Simulation summary

K₂Al₂H₂O₃ in C2/m, monoclinic by r2SCAN shifted to the HSE06 gap → lowest photon energy with direct absorption coefficient α_dir ≥ 1 μm⁻¹ 6.62 eV, calculated absorption onset relative to the band gap 0.41 eV, lowest photon energy with direct absorption coefficient α_dir ≥ 10 μm⁻¹ 7.01 eV, linear absorption coefficient (direct transitions, 589 nm) 0.00 per μm, η_max of an ideal 0.5 μm thick solar cell (direct transitions only) 0.0 %
Tl₃CrS₃ in P2₁/m, monoclinic by r2SCAN+rVV10 → C46 -0.9 GPa
Tl₂PbHgI₆ in P1, triclinic by r2SCAN+rVV10 → calculated bandgap 1.70 eV
Na₃USe₄ in Cmmm, orthorhombic by r2SCAN+rVV10 → U–Se nearest-neighbor distance 2.67 angstrom, Na–Se nearest-neighbor distance 2.90 angstrom
C₁₁H₁₃CuNO₆ in P2₁, monoclinic by r2SCAN+rVV10 → average Bader charge of N -1.10 e, average Bader charge of H 0.23 e, average Bader charge of Cu 1.24 e, average Bader charge of C 0.40 e, average Bader charge of O -1.24 e
CsTlPb₂Cl₆ in Amm2, orthorhombic by r2SCAN shifted to the HSE06 gap+SOC → refractive index for 589 nm light polarised parallel to the a-axis 2.20, RI at 589 nm (along b) 2.11, RI at 589 nm (along c) 2.17
V₄Mn₂Fe₃ in P3̄m1, trigonal by r²SCAN → interband part of Im ε(ω) at a photon energy of 3 eV 22, interband part of Im ε(ω) at a photon energy of 5 eV 9.1
PmPo in Fm3̄m, cubic by r2SCAN+rVV10 → atomic volume 33.3 Å³/atom [lab value: volume = 32.16 Å³/atom (diffraction)]
C₁₈H₁₀F₂N₂O₄ in P2₁/c, monoclinic by r2SCAN+rVV10 → H–O nearest-neighbor distance 1.03 angstrom, C–H nearest-neighbor distance 1.08 angstrom, C–O nearest-neighbor distance 1.23 angstrom, C–F nearest-neighbor distance 1.34 angstrom, C–N nearest-neighbor distance 1.34 angstrom
SrIrF₆ in C2/m, monoclinic by r²SCAN → conduction-band effective mass at 16° from [101] 15 m₀, electron mass parallel to the b-axis 18 m₀
Ag3In3SnS8 in R-3m by r²SCAN → C11 122 GPa, C12 48.1 GPa, C13 42.0 GPa, C33 90.0 GPa, C44 11.1 GPa, C14 -2.2 GPa
ZnGaAlTe₃Se in P1, triclinic by r2SCAN+rVV10 → number of electrons in occupied 5s states per Te atom 1.7, centroid of the occupied Te 5s PDOS (E_VBM = 0) -10.85 eV, number of electrons in occupied 5p states per Te atom 4.5, centroid of the occupied Te 5p PDOS (E_VBM = 0) -2.27 eV, number of electrons in occupied 4p states per Se atom 4.7, centroid of the occupied Se 4p PDOS (E_VBM = 0) -2.87 eV